DFT results

Calculations on Mg$_2$HgZn$_2$Te$_5$ (space group R3m) (+4.5% [0001]/[11$\bar{2}$0] shear strain) with hybrid DFT (HSE06) (remark: without LO-TO splitting) yield a highest-frequency Γ mode without LO–TO splitting of 282 cm⁻¹.

With optB86b-vdW, we obtain for Pb6S2Te3Se (space group Amm2) (remark: doubtful: the cell and its end members may not have kept one structure) an alloy formation enthalpy from the I4/mmm parent compounds Pb$_3$SSe$_2$ and Pb$_3$STe$_2$ of 11.94 meV/atom.

Experimentally, Ge0.25Si0.75 (diamond-type random alloy, Fd-3m) has a highest zone-centre phonon of 502 cm⁻¹ (film, 300 K, Raman scattering). With PET-OMat-S (machine-learned potential), we obtain for ordered Ge$_{0.25}$Si$_{0.75}$ (space group P2/m) ((010) biaxial strain, ε = -0.5%) (remark: without LO-TO splitting) a highest-frequency Γ mode without LO–TO splitting of 493 cm⁻¹.

With r²SCAN+rVV10, we obtain for monoclinic NbWTe4 (space group Cm) a unit-cell edge length a of 14.52 Å, a b of 3.548 Å, a unit cell dimension c of 6.520 Å, a ρ of 8.336 g cm⁻³, a mean nearest-neighbor separation of 2.761 Å and a conventional unit cell angle β of 111.0 degrees.

With MACE-MPA-0 (machine-learned potential), we obtain for Rb2AsPS4 (space group P1) a G$_{Hill}$ of 4.03 GPa, a Young's modulus (Voigt–Reuss–Hill average) of 10.92 GPa, a highest zone-center phonon frequency of the computed cell of 495.5 cm⁻¹, a ν (Hill average) of 0.353, a longitudinal wave velocity of the polycrystalline aggregate of 2.624 km s⁻¹ and a v$_t$ (polycrystal) of 1.250 km s⁻¹.

Calculations on BiGaO$_3$ (space group Cm) with r²SCAN+D3(BJ)-ATM yield a conduction-band effective mass of 0.38 m₀.

With SevenNet-0 (machine-learned potential), we obtain for CaPbHf2O6 (space group Imm2) a V/N of 14 Å³ per atom.

With r²SCAN+D3(BJ)-ATM, we obtain for Ag$_2$SnF$_6$ (space group P$\bar{3}$1m) a formation enthalpy of -2.1 eV/atom.

Calculations on MgZrAuPd (space group F-43m) with EAM (force field) yield a G$_{Hill}$ of 28.49 GPa, a Young's modulus (Voigt–Reuss–Hill average) of 79.63 GPa, a C$_{11}$ of 139.7 GPa, a C$_{12}$ of 124.5 GPa, a C$_{44}$ of 63.12 GPa and a ν (Hill average) of 0.398.

When Ti3AlC (Pm-3m) is measured, the shear modulus is 83.4 GPa (powder) and the Young's modulus is 208.9 GPa (powder). With DFT (r2SCAN), we obtain for antiperovskite Ti$_3$AlC a density of states N(E) averaged over approximately E$_F$ ± 0.4 eV of 0.652 states/eV per atom, a G$_{Hill}$ of 107.5 GPa, a Young's modulus (Voigt–Reuss–Hill average) of 263.9 GPa, a C$_{11}$ of 336.1 GPa, a C$_{12}$ of 74.59 GPa and a C$_{44}$ of 94.24 GPa.

With DFT-PBEsol, we obtain for AgAlSeTe (space group Cc) a compression modulus of 55 GPa.

With HISS, we obtain for La2Cu2SbP (space group P-6m2) a theoretical band gap E$_g$ of 0.0 eV.

With PET-MAD-S 1.6 (machine-learned potential), we obtain for Cs$_2$Cu$_2$Cl$_2$IBr (space group Amm2) (uniaxial strain ∥ [001]: +4.5%) a lowest zone-center optical phonon frequency (negative if imaginary) of 36.69 cm⁻¹.

In the lab, unstrained AlN (P63mc) shows a volume of 10.43 Å³/atom (diffraction). With DFT-PBEsol, we obtain for AlN (uniaxial strain ∥ [0001]: -1%) a V/N of 10 Å³ per atom.

Calculations on MgCd4Se5 (space group R3m) with PET-OMAD-S (machine-learned potential) yield a compression modulus of 50 GPa.

Calculations on ZrNbMoP3 (space group R3) with hybrid DFT (HSE06) yield a formation enthalpy of -1.1 eV/atom.